Q: What does HSE06@PBE give for PI₃ (phosphorus(III) iodide) [#148]?
A: The computed largest gap near EF is 2.811 eV and the computed HOMO-LUMO gap is 2.811 eV.

Q: What does HSE give for Si substituting for Sb (next to 6 Se) in a sheet of Sb2Se2Te (under -1.6% of biaxial strain in its plane, 7.14% Si) (remark: doubtful: differences from other cells or methods may come from unequal k-meshes, smearings or other settings)?
A: The computed largest gap near EF is 0.379 eV, the computed HOMO-LUMO gap is 0.379 eV, the total spin magnetic moment of the cell is 1 μB and the largest atomic spin magnetic moment is 0.168 μB.

Task: estimate the PBE+D3(BJ) result for BiI [P-1].
Answer: computed largest gap near EF 0.517 eV and computed HOMO-LUMO gap 0.517 eV
In experiments on BiI (C2/m), the band gap is 0.17 eV (roughly, a direct gap, at 80 K, by angle-resolved photoemission, on a single crystal).

Task: estimate the GGA-PBEsol result for ScInN₂ [#123].
Answer: computed largest gap near EF 0.559 eV and computed HOMO-LUMO gap 0.559 eV

Q: What does LDA give for Al₂PCl₂Br [#10]?
A: The computed largest gap near EF is 1.693 eV and the computed HOMO-LUMO gap is 1.693 eV.

Task: estimate the r2SCAN+rVV10 result for Sn4S5Se2Te [Cm].
Answer: computed largest gap near EF 0.393 eV and computed HOMO-LUMO gap 0.393 eV

Task: estimate the GGA-PBEsol result for Mg_In in Sc₃InN₄ [#65] (1-in-4 replacement).
Answer: computed largest gap near EF 0.657 eV and computed HOMO-LUMO gap 0.000 eV

Task: estimate the GLLB-SC result for a neutral Sn vacancy in TiSn3S8 [R-3m] (24-atom cell).
Answer: computed largest gap near EF 1.766 eV and computed HOMO-LUMO gap 1.766 eV

Q: What does PBE+U give for SrTiO₃ (strontium titanium oxide) [#123] (with +1.5% equibiaxial strain applied parallel to (001))?
A: The computed largest gap near EF is 2.252 eV and the computed HOMO-LUMO gap is 2.252 eV.
In experiments on unstrained SrTiO3 (cubic perovskite, Pm-3m), the band gap is 3.2 eV.

Q: What does PBE0@PBE give for a 2D sheet of SiP (silicon monophosphide)?
A: The computed largest gap near EF is 3.337 eV and the computed HOMO-LUMO gap is 3.337 eV.

Q: What does GGA-PBE give for Sn_Ga in GaAlPSb [#24] (1-in-8 replacement)?
A: The computed largest gap near EF is 0.234 eV and the computed HOMO-LUMO gap is 0.000 eV.

Q: What does GGA-PBEsol give for Al_Ge in a sheet of GeTiO₃ (1-in-6 replacement)?
A: The computed largest gap near EF is 1.734 eV and the computed HOMO-LUMO gap is 0.000 eV.

Q: What does HSEsol give for a 2D sheet of Hf₂ZrS₆?
A: The computed largest gap near EF is 2.054 eV and the computed HOMO-LUMO gap is 2.054 eV.

Q: What does r2SCAN+D3(BJ) give for I_Te (site 1 of 2) in Al₂TeSe [#156] (1-in-8 replacement)?
A: The computed largest gap near EF is 0.406 eV and the computed HOMO-LUMO gap is 0.234 eV.

Q: What does GGA-PBEsol give for vanadium at the Zr position in HfZr₂TiO₈ [#111] (1-in-4 replacement)?
A: The computed largest gap near EF is 1.718 eV and the computed HOMO-LUMO gap is 0.389 eV.

Task: estimate the PBEsol+D3(BJ) result for Sb_Si in cubic perovskite strontium metasilicate (1-in-8 replacement).
Answer: computed largest gap near EF 2.399 eV and computed HOMO-LUMO gap 0.000 eV

Q: What does PBE+D3(BJ) give for Zn_Ag (3-fold site) in Ag₂S (silver(I) sulfide) [#63] (1-in-16 replacement)?
A: The computed largest gap near EF is 0.362 eV and the computed HOMO-LUMO gap is 0.000 eV.
Experiment gives undoped Ag2S (P21/c) a band gap of 1.14 eV.

Q: What does r²SCAN give for B substituting for Si in α-cristobalite SiO2 [P43212] (12.5% B)?
A: The computed largest gap near EF is 5.877 eV and the computed HOMO-LUMO gap is 0.303 eV.
Experiment gives undoped SiO2 (phase not stated) a band gap of 9.0 eV (300 K).

Task: estimate the HSE06@PBE result for GaAlO₃ [#155].
Answer: computed largest gap near EF 5.511 eV and computed HOMO-LUMO gap 5.511 eV
In the lab, GaAlO3 (alloy, R-3c) shows a band gap of 6.45 eV (film, XPS energy-loss onset).

Q: What does LDA give for neutral Oᵢ in matlockite-type bismuthyl bromide (24 atoms/cell)?
A: The computed largest gap near EF is 1.945 eV and the computed HOMO-LUMO gap is 1.945 eV.
Experiment gives undoped BiOBr (P4/nmm) a band gap of 2.83 eV (powder, diffuse reflectance).

Task: estimate the PBEsol+D3 result for CsAlO₂ (caesium aluminate) [#227].
Answer: computed largest gap near EF 4.149 eV and computed HOMO-LUMO gap 4.149 eV

Q: What does HSE06@PBE give for As₂S₃ (diarsenic trisulfide) [#12]?
A: The computed largest gap near EF is 1.438 eV and the computed HOMO-LUMO gap is 1.438 eV.
In the lab, As2S3 (amorphous) shows an optical gap of 2.34 eV (optical absorption).

Task: estimate the vdW-DF-C09 result for vanadium at the Mo position (site 3 of 4) in MoSSe [#156] (8.33% V substitution).
Answer: computed largest gap near EF 0.223 eV and computed HOMO-LUMO gap 0.000 eV
As measured, MoSSe (P3m1) has an optical gap of 1.68 eV (film, 1 layer, photoluminescence).

Task: estimate the HSE06@PBE result for neutral V_S (next to 4 Cd) in MgCd₅S₃Te₃ [#6] (24 atoms/cell).
Answer: computed largest gap near EF 1.581 eV and computed HOMO-LUMO gap 1.581 eV

Q: What does HSE06@PBE give for wurtzite gallium(III) nitride [#186]?
A: The computed largest gap near EF is 3.203 eV and the computed HOMO-LUMO gap is 3.203 eV.
In experiments on it, the band gap is 3.4 eV (bulk).

Q: What does HSE give for Ni_Ti (site 2 of 2) in h-barium titanium oxide (1-in-6 replacement) (remark: doubtful)?
A: The computed largest gap near EF is 1.967 eV.
As measured, BaTiO3 (perovskite) has a band gap of 3.2 eV (approximate, undoped).

Task: estimate the GGA-PBEsol result for Sb_S in a sheet of Pt₃SSe₅ (1-in-4 replacement).
Answer: computed largest gap near EF 1.093 eV and computed HOMO-LUMO gap 0.000 eV

Q: What does PBE0+D3(BJ) give for Sc₂InN₃ [#71]?
A: The computed largest gap near EF is 2.953 eV and the computed HOMO-LUMO gap is 2.953 eV.

Q: What does WC give for Nb substituting for Mo in WMoO6 [P4mm] (1 in 4)?
A: The computed largest gap near EF is 0.517 eV and the computed HOMO-LUMO gap is 0.000 eV.

Task: estimate the GGA-PBE result for SnGeSiN₄ [#8].
Answer: computed largest gap near EF 0.992 eV and computed HOMO-LUMO gap 0.992 eV

Q: What does GGA-PBE give for CsAg2I3 [Cmcm]?
A: The computed largest gap near EF is 2.353 eV and the computed HOMO-LUMO gap is 2.353 eV.

Q: What does HSE give for neutral Ge_Si (next to 1 Ge, 2 Si and 1 Sn) in Sn₃Si₈Ge [#157] (36 atoms/cell)?
A: The computed largest gap near EF is 0.361 eV and the computed HOMO-LUMO gap is 0.361 eV.